DFT results

Calculations on MgCu$_4$S$_4$Se [R3m, no. 160] with DFT (PBEsol) yield a volume of 18.5 Å³ per atom.
Calculations on Pb2NbZrO6 [Fm-3m] with DFT (PBE) yield a volume of 14.2 Å³ per atom.
With PET-OMat-S (machine-learned potential), we obtain for ScAlN$_2$ [R$\bar{3}$m, no. 166] (biaxially strained by -1% in the (11$\bar{2}$0) plane) a volume of 9.8 Å³ per atom.
Calculations on CsCl-type thallium bromide [Pm$\bar{3}$m, no. 221] with DFT (PBEsol) yield a C$_{44}$ of 10.48 GPa, a Poisson's ratio from the Hill-averaged bulk and shear moduli of 0.321, a polycrystalline longitudinal sound velocity of 2.314 km/s, an aggregate shear-wave velocity V$_S$ of 1.189 km/s and a Debye temperature derived from elastic moduli of 127.8 K. When TlBr (Pm-3m) is measured, the C44 is 7.57 GPa (cubic, single crystal, 298 K), the Poisson's ratio is 0.324 (CsCl type, single crystal, 293 K, Hill average of single-crystal constants, ultrasonic pulse), the longitudinal speed of sound is 2.133 km/s (CsCl type, single crystal, 293 K, Hill average of single-crystal constants, ultrasonic pulse), the transverse speed of sound is 1.096 km/s (CsCl type, single crystal, 298 K, Hill average of single-crystal constants, ultrasonic pulse) and the Debye temperature is 116 K (cubic, single crystal).
Calculations on Pb2Bi2Te5 [Cm] with PET-MAD-S 1.6 (machine-learned potential) yield an E$_f$ of -0.34 eV/atom. Measurements on Pb2Bi2Te5 (P-3m1) find a formation enthalpy of -225 kJ/mol, or -0.259 eV/atom.
Calculations on HfPtSi [Pnma, no. 62] (uniaxial strain ε = +3% along [001]) with PET-OMat-S+D3(BJ) (machine-learned potential) yield an energy difference ΔE with respect to the unstrained lattice of 12.11 meV atom⁻¹ and a uniaxial normal stress (compression negative) of 7.980 GPa.
Calculations on Rb2PbCuBr6 [P4/mmm] (at 1.5 GPa) with DFT (PBE) yield an electronic DOS in a window of about ±0.2 eV centered on the Fermi energy of 0.286 states/eV per atom.
Calculations on InGa5P6 [Cm] with DFT (PBE) yield a calculated minimum direct energy gap of 1.064 eV.
Calculations on silver aluminum sulfide [Pm, no. 6] with DFT (PBE) (remark: doubtful: it includes the strain energy of another functional's geometry) yield an E$_f$ of -0.31 eV/atom.
With rigid-ion Morse (force field), we obtain for erbium disilicate [C2/m, no. 12] a compression modulus of 148 GPa.
With SCAN, we obtain for fluorite-type AuIn$_2$ a volume of 22.7 Å³ per atom. In experiments on it, the volume is 22.91 Å³/atom (diffraction).
With DFT (PBE), we obtain for a sheet of GeSnSe4 (on the lattice of HfSnSe4) an electron affinity (EA) of 5.38 eV.